Calculated properties

HfNb2C3 (P-3m1) / HSE12s / computed band gap E_g: 0.00 eV
Ba2MgAu (Amm2) / r²SCAN+SOC / computed band gap E_g: 0.00 eV
copper thiogallate (I-42d), lattice fixed to that of CuInS2 / vdW-DF3-opt1 / computed band gap E_g: 0.16 eV [experiment: unstrained CuGaS2 (chalcopyrite, I-42d): band gap = 2.43 eV]
Cs3AgTe (P63/m), [0001] axis strained uniaxially by -1.5% / DFT-HSE06 / computed band gap E_g: 0.00 eV
SrPdCd4 (P-6m2) / DFT-HSE06 / computed band gap E_g: 0.00 eV
paramontroseite vanadium(IV) oxide / DFT-r2SCAN / computed band gap E_g: 0.00 eV [experiment: VO2 (monoclinic M1, P21/c): optical gap = 0.6 eV]
Hf2B (R3m) / DFT-PBEsol / computed band gap E_g: 0.00 eV
HfNb3 (Fm-3m) / vdW-DF-cx / computed band gap E_g: 0.00 eV
Sn2ZrF8 (C2/m), (001)-plane biaxial strain: +1.2% / DD-RSH-CAM / computed band gap E_g: 6.89 eV
B4P2AsSb (Pmm2), at 20 GPa / GLLB-SC / computed band gap E_g: 0.85 eV
germanium(IV) selenide (I-42d), under biaxial strain of +3% in the (110) plane, other dimensions fixed / DFT-HSE06 / computed band gap E_g: 2.74 eV [experiment: unstrained GeSe2 (amorphous): optical gap = 2.25 eV]
PdAu3 (Imm2) / DFT-PBEsol / computed band gap E_g: 0.00 eV